ordered Zn1.5Cd0.5OS (C2)
functional: PET-OMAD-S+D3(BJ) (machine-learned potential)
average volume per atom: 16 A^3/atom

ordered NaIn0.5Ga0.5Se2 (I-4), at p = 0.5 GPa
functional: r²SCAN-L
average volume per atom: 28 A^3/atom

K2HfTaO6 (Fm-3m)
functional: HSE
average volume per atom: 13 A^3/atom

SrNiCuAl (R3m)
functional: r²SCAN-L
average volume per atom: 20 A^3/atom

TiMoSi (P4/nmm)
functional: optB88-vdW
average volume per atom: 16 A^3/atom

RbO2Cl (Cmcm), under biaxial strain of +1% in the (001) plane
functional: SevenNet-0 (machine-learned potential)
remark: doubtful: it relaxed to a cell whose proportions differ from the given one's by over 8%
average volume per atom: 23 A^3/atom

BaHfP2O8 (C2/m)
functional: r²SCAN
average volume per atom: 15 A^3/atom

Sc2RuPd (P4/mmm)
functional: GGA-PBEsol
average volume per atom: 17 A^3/atom

MgCrO2 (P4/mmm)
functional: GGA-PBEsol
remark: not the ground state
average volume per atom: 10 A^3/atom

arsenopyrite-type RuSbS
functional: LDA
average volume per atom: 18 A^3/atom

CuAl7 (C2/m)
functional: r²SCAN
average volume per atom: 15 A^3/atom

pyrophanite (MnTiO3) (R-3)
functional: MACE-MPA-0 (machine-learned potential)
average volume per atom: 11 A^3/atom
experimental value: volume = 10.89 Å³/atom (diffraction)

LiNbO3-type magnesium titanium trioxide, uniaxial strain ε = -1% along [11-20]
functional: GGA-PBEsol
average volume per atom: 10 A^3/atom
experimental value: unstrained MgTiO3 (R-3): volume = 10.26 Å³/atom (diffraction)

Au2AgZn (P4/mmm), at 9 GPa
functional: HSE
average volume per atom: 16 A^3/atom

MnCo5P (P4/mmm)
functional: r²SCAN
remark: doubtful
average volume per atom: 11 A^3/atom

TaWNiCu (Pmmm)
functional: HSE
average volume per atom: 14 A^3/atom

CdScGaSe2Te2 (C2)
functional: r²SCAN
average volume per atom: 32 A^3/atom

Ni2AuSn2 (P3m1), at p = 9 GPa
functional: MACE-MPA-0 (machine-learned potential)
average volume per atom: 16 A^3/atom

Mo2Si (I4/mcm)
functional: vdW-DF3-opt1
average volume per atom: 14 A^3/atom

AgCuIn4 (P4/mmm)
functional: r²SCAN+SOC
average volume per atom: 22 A^3/atom

ordered SiS0.5Te0.5Se (Cm)
functional: r²SCAN+D3(BJ)
average volume per atom: 30 A^3/atom

NbAg4 (I4/m), under biaxial strain of -1% in the (001) plane
functional: GGA-PBEsol
average volume per atom: 17 A^3/atom

ordered YZn2Al0.5Ga1.5 (C222)
functional: PET-OMat-S (machine-learned potential)
average volume per atom: 18 A^3/atom

PtPdTe4 (P-3m1)
functional: OFR2
average volume per atom: 24 A^3/atom